[LAK] barium gallium tantalum oxide Ba2GaTaO6 [#225] (remark: doubtful: it includes the strain energy of another functional's geometry): ΔE_f = -3.1 eV atom⁻¹
[DFT-r2SCAN] lanthanum lutetium aluminum oxide LaLuAl2O6 [#164]: ΔE_f = -3.5 eV atom⁻¹
[DFT-PBEsol] manganese gallium aluminum silicide Mn2GaAl2Si [#99] (remark: doubtful: it includes the strain energy of another functional's geometry): ΔE_f = -0.2 eV atom⁻¹
[DFT-PBE] platinum silicide PtSi [#194] (remark: doubtful: it includes the strain energy of another functional's geometry): ΔE_f = -0.5 eV atom⁻¹ [experiment: PtSi (Pnma): formation enthalpy = -120 kJ/mol, or -0.62 eV/atom (298.15 K)]
[PET-MAD-S 1.6 (machine-learned potential)] C40 MoSi2: ΔE_f = -0.4 eV atom⁻¹ [experiment: MoSi2 (phase not stated): formation enthalpy = -31.4 kcal/mol (298 K, listed as formation energy)]
[MACE-MPA-0 (machine-learned potential)] potassium bismuth telluride KBiTe2 [#166]: ΔE_f = -0.7 eV atom⁻¹
[DFT (LDA)] manganese selenide MnSe2 [#205], magnetic ordering: ferromagnetic (remark: doubtful: it includes the strain energy of another functional's geometry): ΔE_f = -0.3 eV atom⁻¹
[DFT (LDA)] zirconium sulfide ZrS2 [#137]: ΔE_f = -1.6 eV atom⁻¹ [experiment: ZrS2 (P-3m1): formation enthalpy = -573 kJ/mol (powder, assessed value from the OECD NEA thermochemical review)]
[MACE-MPA-0 (machine-learned potential)] In2Al3SbAs4 [Cm]: ΔE_f = -0.3 eV atom⁻¹
[WC] SnSiO4 [#166] (remark: doubtful: it includes the strain energy of another functional's geometry): ΔE_f = -2.0 eV atom⁻¹
[DFT-PBEsol] cobalt palladium silicide CoPdSi2 [#26] (remark: doubtful: it includes the strain energy of another functional's geometry): ΔE_f = -0.6 eV atom⁻¹
[DFT-r2SCAN] Li2Pd3SC8 [R-3m] (remark: doubtful: it includes the strain energy of another functional's geometry): ΔE_f = 1.5 eV atom⁻¹
[DFT-r2SCAN] NaTl-type LiGa: ΔE_f = -0.4 eV atom⁻¹ [experiment: formation enthalpy = -69 kJ/mol, or -0.36 eV per atom (by direct reaction calorimetry)]
[DFT-PBE] molybdenum tin sulfide MoSnS4 [#65] (remark: doubtful: it includes the strain energy of another functional's geometry): ΔE_f = -0.3 eV atom⁻¹
[DFT-PBE] zirconium germanide ZrGe [#63] (remark: doubtful: it includes the strain energy of another functional's geometry): ΔE_f = -0.6 eV atom⁻¹
[DFT-PBE] TbCoIrGe2 [P4/nmm]: ΔE_f = -0.6 eV atom⁻¹
[DFT-r2SCAN] AuFeTe2 [P-3m1] (remark: doubtful: it includes the strain energy of another functional's geometry): ΔE_f = 0.2 eV atom⁻¹
[DFT-PBEsol] lithium indium selenide LiInSe2 [#115]: ΔE_f = -0.8 eV atom⁻¹
[DFT (LDA)] Ca6ZnCoTi2O12 [#155] (remark: doubtful: it includes the strain energy of another functional's geometry): ΔE_f = -3.1 eV atom⁻¹
[DFT-r2SCAN] intermetallic NbW2Mo [#47]: ΔE_f = -0.1 eV atom⁻¹
[MACE-MPA-0 (machine-learned potential)] intermetallic CoPd [#221]: ΔE_f = 0.2 eV atom⁻¹
[DFT-PBE] ZrTi3Si2Ge2 [#25]: ΔE_f = -0.5 eV atom⁻¹
[PET-MAD-S 1.6 (machine-learned potential)] scandium gallium aluminum nitride Sc3Ga3AlN7 [#8]: ΔE_f = -1.2 eV atom⁻¹
[DFT-PBEsol] In6P3As2Sb [#115]: ΔE_f = -0.2 eV atom⁻¹